Calculated properties

compound	symmetry	system	theory	remark	result	expt.
Cu2GaTi	No. 123	-	GGA-PBEsol	without LO-TO splitting	highest zone-center phonon 280 cm⁻¹	-
CsRbLiAlH6	P3m1	-	mBJ+SOC	-	calculated band gap 4.9 eV	-
AgAuCuS4Sb	No. 16	-	GGA-PBEsol	-	lowest optical phonon at the zone centre (negative if imaginary) -52.81 cm⁻¹	-
AgCdCsO2	No. 12	on the lattice of CsNaCdO2	MACE-MPA-0 (machine-learned potential)	-	lowest optical phonon at the zone centre (negative if imaginary) 27.79 cm⁻¹	-
L12 FePd3	Pm-3m	at 7.5 GPa	MEAM (force field)	without LO-TO splitting	highest zone-center phonon 219 cm⁻¹	-
O7TaY3	No. 63	-	r²SCAN	-	volume 13 Å³ per atom	O7TaY3 (C2221): volume 13.17 Å³/atom (diffraction)
TaSi	Pnma	-0.5% uniaxial strain along [001]	r2SCAN+SOC	-	density of states within about 0.2 eV of the Fermi level 0.472 states/eV per atom; energy relative to the unstrained cell 0.423 meV/atom; uniaxial stress, positive in tension -1.817 GPa	-
BaO3Pd	No. 182	on the lattice of CaPdO3	B3PW91	-	calculated smallest direct gap 3.887 eV	-